Calculated properties

DFT (PBEsol) run on In2SnS5 (space group P1) finished: ΔH_f = -0.4 eV/atom
r2SCAN meta-GGA run on Cd2SnGeP3As (space group Cm) finished: density ρ = 4.922 g/cc, nearest-neighbor distance averaged over all atoms = 2.440 angstrom
DFT-LDA run on TiCrPd4 (space group C2/m, no. 12) (remark: not the ground state) finished: net magnetic moment μ = 0.4 Bohr magnetons per atom
vdW-DF-cx run on BaCuSi2 (space group Cmcm, no. 63) finished: calculated bandgap energy = 0.0 eV
optB88-vdW run on C10H6Cl2N2S2 (space group P-1, no. 2), external pressure of 3 GPa finished: harmonic mean of the directional hole effective masses = 3.738 m₀
DFT (PBEsol) run on Ag3In4 (space group R-3m, no. 166) finished: volume per atom = 21 Å³ per atom
DFT (PBEsol) run on Sr5Bi2OTe (space group P4/mmm, no. 123), at the lattice parameters of Sr5Bi2OSe finished: B_0 = 46 GPa
DFT (PBEsol) run on WRu2Ni (space group P4/mmm) finished: B_0 = 318 GPa
r²SCAN+rVV10 run on HfNi4Au (space group F-43m) finished: volume per atom = 13 Å³ per atom
DFT (PBEsol) run on MgCdZn2O4 (space group P3m1) finished: ΔH_f = -1.6 eV/atom
r²SCAN+D3(BJ) run on C6H8N10O10 (space group P-1, no. 2) (remark: doubtful: the cell isn't fully relaxed) finished: volume per atom = 10 Å³ per atom [measured: volume = 10.11 Å³/atom (173 K, diffraction)]
rVV10 run on Mg3CdHf4Co6 (space group Pm, no. 6) finished: ΔH_f = -0.1 eV/atom